crystal	space group	system	functional	remark	result	experimental value
AgMoO3	Pm-3m	on the lattice of AgNbO3	DFT-r2SCAN	-	highest spin moment of any atom 0.308 μB	-
As2BaCoNi	I-4m2, tetragonal	-	DFT-PBEsol	doubtful	highest spin moment of any atom 0.501 μB	-
Ni3O8Ta2	P-1, triclinic	-	DFT-r2SCAN	-	highest spin moment of any atom 1.690 μB	-
MnGa4	Im-3m	-	DFT-r2SCAN	-	highest spin moment of any atom 1.778 μB	ordered moment = 0.8 μB (cubic PtHg4 type, for Mn, 1.5 K, neutron powder diffraction)
BaCaMn2O6	P4/mmm	+1.5% biaxial strain in the (001) plane	DFT-PBE	not the ground state	highest spin moment of any atom 2.449 μB; strain energy Es 4.671 meV atom⁻¹; mean in-plane normal stress in the tension-positive convention 4.020 GPa	-
O6Pb2TaTi	P4/mmm, tetragonal	-0.8% [110] uniaxial strain	SCAN	doubtful	highest spin moment of any atom 0.535 μB	-
BeCrLi2O4	C2221, orthorhombic	-	PBE+U	-	highest spin moment of any atom 2.000 μB	-
Ag2O10V3Y2	I4/mmm, tetragonal	-	PBE+U	-	highest spin moment of any atom 1.030 μB	-
CoF4Ni	P21/c, monoclinic	-	DFT-PBEsol	-	highest spin moment of any atom 2.603 μB	-
sodium chromium oxide	C2/m, monoclinic	-	revPBE	-	highest spin moment of any atom 2.336 μB	-
CdMnO2	C2/m, monoclinic	-	BLYP	-	highest spin moment of any atom 4.434 μB	-
Co2In2O5	P63/mmc, hexagonal	-	PBE+U	-	highest spin moment of any atom 2.720 μB	-
spinel In2MnO4	-	(001)-plane biaxial strain: +1.5%	DFT-PBE	-	highest spin moment of any atom 4.011 μB; strain energy Es 3.123 meV atom⁻¹; mean in-plane normal stress in the tension-positive convention 2.433 GPa	-
B4Fe4Gd	P42/n, tetragonal	-	PBE+U	-	highest spin moment of any atom 6.900 μB	-
B3C3Gd	R3m, rhombohedral	-	DFT-PBEsol	-	highest spin moment of any atom 6.734 μB	-
Fe4MnO7	C2/c, monoclinic	-	PBE+U	-	highest spin moment of any atom 4.600 μB	-
Cr3PSi	Pnma, orthorhombic	-	DFT-PBE	-	highest spin moment of any atom 0.860 μB	-
CoCrNaO4	Pmmn, orthorhombic	-	PBE+U	-	highest spin moment of any atom 2.110 μB	-
Fe2LuO4	C2/m, monoclinic	(001)-plane biaxial strain: -1%	PW91	-	highest spin moment of any atom 3.622 μB	-
Gd2RhSi3	P63/mmc, hexagonal	-	PBE+U	-	highest spin moment of any atom 6.910 μB	-
CsFeO8Se2	P321, trigonal	-	DFT-r2SCAN	-	highest spin moment of any atom 4.160 μB	-
CrMoN2	P4/mmm, tetragonal	-	DFT-HSE06	doubtful	highest spin moment of any atom 2.759 μB	-
LaO6RuSc2	R3, rhombohedral	strained +6.75% in shear between [0001] and [1-100]	vdW-DF-cx	-	highest spin moment of any atom 0.756 μB	-
GdO3Y	P3m1, trigonal	-	DFT-PBE	-	highest spin moment of any atom 6.879 μB	-
CaFeTaO5	C2/c	-	DFT-r2SCAN	-	highest spin moment of any atom 4.010 μB	-
Co4Ge7Hf2Sc2	I4/mmm, tetragonal	-	DFT-PBE	-	highest spin moment of any atom 0.000 μB	-
MgCd2NiO4	P3m1	-	DFT-HSE06	-	highest spin moment of any atom 1.604 μB	-
LaO6RuSr2	R-3, rhombohedral	-	DFT-PBE	-	highest spin moment of any atom 2.007 μB	-
Ba3CoO6Pt	C2/c, monoclinic	-	PBE+U	-	highest spin moment of any atom 2.690 μB	-
CdI2-type ferrous bromide	P-3m1, trigonal	+1% [11-20] uniaxial strain	DFT-HSE06	-	highest spin moment of any atom 3.628 μB	unstrained FeBr2 (P-3m1): ordered moment = 4.2 μB (for Fe, 4.2 K)
NiO6Sc3	Cmc21, orthorhombic	-	DFT-r2SCAN	-	highest spin moment of any atom 1.880 μB	-
CdCrF5	C2/c, monoclinic	-	DFT-r2SCAN	-	highest spin moment of any atom 2.860 μB	-